Simulation summary

According to DFT-LDA, AuCuSn$_2$ (Pnnm) has an average volume per atom of 20 Å^3/atom.
At the EAM (force field) level, hcp cobalt shows an average volume per atom of 11 Å^3/atom. As measured, it has a volume of 11.08 Å³/atom (diffraction).
At the PET-MAD-S 1.6 (machine-learned potential) level, monoclinic CuF2 (P21/c) shows an average volume per atom of 11 Å^3/atom. When CuF2 (P21/c) is measured, the volume is 11.45 Å³/atom (diffraction).
At the r2SCAN meta-GGA level, CsCdBr3 (P63/mmc) shows an average volume per atom of 35 Å^3/atom. As measured, CsCdBr3 (P63mc) has a volume of 34.87 Å³/atom (293 K, diffraction).
At the DFT (PBE) level, Co$_6$Fe$_4$Mn$_5$Ni (Fmmm) (remark: doubtful) shows an average volume per atom of 11 Å^3/atom.
At the r2SCAN meta-GGA level, Co$_{12}$LiMgP$_8$ (P$\bar{6}$m2) shows an average volume per atom of 11 Å^3/atom.
At the PET-OMat-S (machine-learned potential) level, ordered InSb$_{0.75}$As$_{0.25}$ (P$\bar{4}$3m) shows an average volume per atom of 35 Å^3/atom.
According to PET-OMat-S (machine-learned potential), Ba$_2$Ca$_5$ (C2/m) has an average volume per atom of 48 Å^3/atom.
According to PET-MAD-S 1.6+D3(BJ) (machine-learned potential), Sr4MgZnN4 (Cmmm) has an average volume per atom of 19 Å^3/atom.
According to Stillinger-Weber (force field), Cd$_2$Hg$_2$S$_3$Se (Pmm2) has an average volume per atom of 26 Å^3/atom.
At the DFT (PBE) level, Al$_4$MgSe$_8$Zn (F$\bar{4}$3m) shows an average volume per atom of 23 Å^3/atom.
According to DFT (PBEsol), AlHf$_4$N$_2$Sc (P$\bar{6}$m2) has an average volume per atom of 16 Å^3/atom.
At the DFT (PBEsol) level, Si$_4$TiV (F222) shows an average volume per atom of 13 Å^3/atom.
According to MACE-MPA-0 (machine-learned potential), AuIn$_2$Ni$_2$ (P3m1) has an average volume per atom of 18 Å^3/atom.
According to PBE+D3, Mg$_8$S$_6$SeTe (Pm) has an average volume per atom of 25 Å^3/atom.
At the DFT-LDA level, ordered Sn$_{0.5}$Si$_{0.5}$O$_2$ (I$\bar{4}$) shows an average volume per atom of 16 Å^3/atom.
At the DFT (PBE) level, HPSr$_2$ (P3m1) shows an average volume per atom of 30 Å^3/atom.
At the PET-OMat-S (machine-learned potential) level, B20 PtAl (P213) shows an average volume per atom of 15 Å^3/atom.
According to DFT (PBE), wurtzite InN (P63mc) has an average volume per atom of 16 Å^3/atom. As measured, it has a volume of 15.39 Å³/atom (diffraction).
According to SevenNet-0+D3(BJ) (machine-learned potential), NaLi3Ta2Nb2O12 (Cm) has an average volume per atom of 15 Å^3/atom.
According to DFT (PBE), ZrGa2-type Al$_2$Ti has an average volume per atom of 16 Å^3/atom. In experiments on it, the volume is 16.09 Å³/atom (diffraction).
At the SCC-DFTB (tight binding) level, silver (R$\bar{3}$m) shows an average volume per atom of 19 Å^3/atom. When Ag (Fm-3m) is measured, the volume is 16.87 Å³/atom (diffraction).
According to DFT (PBEsol), L11 CuPt (R$\bar{3}$m) has an average volume per atom of 13 Å^3/atom.
According to MACE-MPA-0 (machine-learned potential), Au$_2$KNa$_5$O$_2$ (I4/mmm) has an average volume per atom of 22 Å^3/atom.